{"formula": "In4SeS3", "sg": "Cm", "case": "+0.5% biaxial strain in the (100) plane", "xc": "HSE06+D3(BJ)", "remark": "without LO-TO splitting", "top zone-centre optical mode [1/cm]": 319}
{"formula": "monoclinic Hf₂S₃Se", "sg": "No. 6", "xc": "PET-MAD-S 1.6+D3(BJ) (machine-learned potential)", "remark": "without LO-TO splitting", "top zone-centre optical mode [1/cm]": 320}
{"formula": "tetragonal Li₂BaTe₂", "sg": "No. 139", "xc": "MACE-MPA-0 (machine-learned potential)", "remark": "without LO-TO splitting", "top zone-centre optical mode [1/cm]": 331}
{"formula": "rhombohedral BeHg₃TeS₃", "sg": "No. 160", "case": "-1.6% uniaxial strain along [1-100]", "xc": "MACE-MPA-0 (machine-learned potential)", "remark": "without LO-TO splitting", "top zone-centre optical mode [1/cm]": 449}
{"formula": "TaV5C3", "sg": "R3", "xc": "PET-MAD-S 1.6 (machine-learned potential)", "remark": "without LO-TO splitting", "top zone-centre optical mode [1/cm]": 739}
{"formula": "monoclinic Ba₆S₅Te", "sg": "No. 12", "case": "+4.5% shear strain between [001] and [010]", "xc": "PBEsol", "remark": "without LO-TO splitting", "top zone-centre optical mode [1/cm]": 218}
{"formula": "rock-salt TaC", "sg": "Fm-3m", "case": "+3% uniaxial strain along [111], other dimensions held", "xc": "N12", "remark": "without LO-TO splitting", "top zone-centre optical mode [1/cm]": 562}
{"formula": "hexagonal close-packed titanium", "case": "+4.5% shear strain between [11-20] and [1-100]", "xc": "MEAM (force field)", "remark": "without LO-TO splitting", "top zone-centre optical mode [1/cm]": 257}
{"formula": "monoclinic TaReMoP₃", "sg": "No. 8", "xc": "PBEsol", "remark": "without LO-TO splitting", "top zone-centre optical mode [1/cm]": 429}
{"formula": "monoclinic Zn₆Te₅S", "sg": "No. 8", "case": "+2% biaxial strain in the (001) plane, other dimensions held", "xc": "r²SCAN+D3(BJ)", "remark": "without LO-TO splitting", "top zone-centre optical mode [1/cm]": 264}
{"formula": "3R-NbS2", "sg": "R3m", "case": "+0.75% shear strain between [11-20] and [1-100]", "xc": "optB88-vdW", "remark": "without LO-TO splitting", "top zone-centre optical mode [1/cm]": 376, "expt.": "unstrained NbS2 (3-layer polytype, R3m): highest zone-centre phonon 450 cm⁻¹ (Raman spectroscopy)"}
{"formula": "monoclinic Sr₂SiF₈", "sg": "No. 12", "xc": "SevenNet-l3i5 (machine-learned potential)", "remark": "without LO-TO splitting", "top zone-centre optical mode [1/cm]": 791}
{"formula": "rhombohedral GeSi₇C₂", "sg": "No. 160", "case": "-1% biaxial strain in the (0001) plane", "xc": "PBEsol", "remark": "without LO-TO splitting", "top zone-centre optical mode [1/cm]": 743}
{"formula": "rhombohedral indium(II) selenide", "case": "at 4 GPa", "xc": "r²SCAN+D3(BJ)", "remark": "without LO-TO splitting", "top zone-centre optical mode [1/cm]": 246, "expt.": "InSe (gamma (layered), R3m) at ambient pressure: highest zone-centre phonon 227 cm⁻¹ (Raman)"}
{"formula": "Co2NiAl", "sg": "P4/mmm", "case": "-1% uniaxial strain along [110]", "xc": "PET-OMat-S (machine-learned potential)", "remark": "without LO-TO splitting", "top zone-centre optical mode [1/cm]": 346}
{"formula": "CsCl-type TiCo", "xc": "PBEsol", "remark": "without LO-TO splitting", "top zone-centre optical mode [1/cm]": 235}